Al3YO6 (R3) by mBJ => theoretical largest gap near EF 6.783 eV, theoretical HOMO-LUMO energy gap ΔEHL 6.783 eV
WSe2 (P63/mmc), neutral Se monovacancy (V(Se)), biaxially strained by -4.5% in the (0001) plane, cell of 24 atoms by GFN1-xTB (tight binding) => theoretical largest gap near EF 0.245 eV, theoretical HOMO-LUMO energy gap ΔEHL 0.245 eV; vs experimental value: undoped WSe2 (2H, P63/mmc): band gap = 1.2 eV
WSeTe (P-6m2), substitutional Nb impurity at the W site (Nb(W)) (next to 6 Te), 1 in every 8 substituted by LDA => theoretical largest gap near EF 0.396 eV, theoretical HOMO-LUMO energy gap ΔEHL 0.000 eV
BeCdZn2S4 (P3m1) by HSE06 => theoretical largest gap near EF 2.988 eV, theoretical HOMO-LUMO energy gap ΔEHL 2.988 eV